Calculated properties

GGA-PBE gives orthorhombic WAl2B2 in Imm2 (remark: doubtful: it includes the strain energy of another functional's geometry) a formation energy of 0.12 eV per atom.
WC gives fluorite CdF2 (uniaxial [110] strain of -4.5%) a calculated band gap of 2.95 eV. When unstrained CdF2 (Fm-3m) is measured, the band gap is 8.0 eV (approximate value).
GGA-PBEsol predicts that tetragonal perovskite SrSnO3 (under biaxial strain of -3% in the (100) plane) has a volume of 12.8 Å³ per atom. When unstrained SrSnO3 (Pnma) is measured, the volume is 13.07 Å³/atom (diffraction).
revPBE predicts that TiNbSi4 in Pmma (-4.5% biaxial strain in the (001) plane) has a density of states within about 0.4 eV of the Fermi level of 0.361 states/eV per atom.
GGA-PBE gives Mg3HgF8 in C2/m a calculated band gap of 3.45 eV.
GGA-PBEsol gives hexagonal MgY in P-6m2 a bulk modulus of 37 GPa. As measured, MgY (Pm-3m) has a bulk modulus of 42 GPa (Voigt average from measured stiffnesses).
PBE+D3(BJ) predicts that LiAgCSe3 in Cc has a hole mass (harmonic mean over directions) of 0.786 m_e.
GGA-PBE gives orthorhombic ZrVW in Imma (+2.4% (010) biaxial strain, out-of-plane dimension fixed) a density of states within about 0.2 eV of the Fermi level of 1.334 states/eV per atom, an energy relative to the unstrained cell of 24.52 meV/atom and a mean in-plane stress, positive in tension of 8.806 GPa.